According to DFT-r2SCAN, monoclinic SrCa2Te3 in C2/c has an E_f of -1.95 eV/atom. At the MACE-MPA-0 (machine-learned potential) level, tetragonal CdGa2O4 in P-42m (remark: without LO-TO splitting) shows an ω_max(Γ) of 618 cm⁻¹. At the DFT-r2SCAN level, orthorhombic Zr3GeP in Cmcm shows a unit cell dimension a of 3.739 Å, a b of 11.45 Å, a c-axis length of 9.385 Å, a mass density of 6.236 g/cm^3 and a ⟨d_NN⟩ of 2.563 Å. According to DFT-PBEsol, trigonal CdPtF6 in P-31c (on the lattice of ZnPtF6) has a calculated VBM–CBM gap of 2.37 eV. According to mBJ, tetragonal YScIn2N4 in I-4m2 has a median optical transition energy of 5.956 eV. At the BLYP level, monoclinic Zr2Ta2NbRu in C2/m shows a D(E) averaged from about 0.2 eV below to about 0.2 eV above E_F of 0.843 states/eV per atom. At the DFT-r2SCAN level, monoclinic Ga3B2As4Sb in Cm shows a calculated VBM–CBM gap of 0.82 eV. According to HSE12s, rhombohedral Y6WO12 in R-3 (+2% uniaxial strain along [0001], other dimensions held) has a calculated direct band gap of 4.909 eV. According to DFT-HSE06, CsCaSbCl6 in P312 (+0.5% biaxial strain in the (0001) plane) has a unit cell dimension a of 7.144 Å, a c-axis length of 7.612 Å, a mass density of 2.505 g/cm^3, a ⟨d_NN⟩ of 2.770 Å, a shortest Sb nearest-neighbour distance of 2.662 Å and a longest Sb bond length in the first coordination shell of 2.662 Å. According to PET-OMat-S (machine-learned potential), tetragonal HgCr2O4 in I41/amd (-1% biaxial strain in the (100) plane) has a V/N of 12.2 Å^3/atom. In the lab, unstrained HgCr2O4 (Fd-3m) shows a volume of 11.53 Å³/atom (293 K, diffraction). At the r2SCAN+D3(BJ) level, monoclinic S in C2/c (at 6 GPa) shows a calculated direct band gap of 2.162 eV. At the vdW-DF2 level, cubic PtCuGaIn in F-43m (remark: doubtful: it includes the strain energy of another functional's geometry) shows an E_f of 0.13 eV/atom. At the MACE-MPA-0 (machine-learned potential) level, tetragonal Ta4RhSn in I422 shows a V/N of 18.6 Å^3/atom. At the MEAM (force field) level, monoclinic Fe3CoMn2 in C2/m (-0.8% biaxial strain in the (001) plane) shows a V/N of 11.7 Å^3/atom. According to DFT-r2SCAN, rock-salt InAs in Fm-3m has a D(E) averaged from about 0.2 eV below to about 0.2 eV above E_F of 0.545 states/eV per atom and an average Fermi velocity of 7.968 10⁵ m/s. At the DFT-r2SCAN level, Cu2CdGeSeS3 in Cm (Cm order with 50% unlike pairs) shows an E_f of -0.48 eV/atom.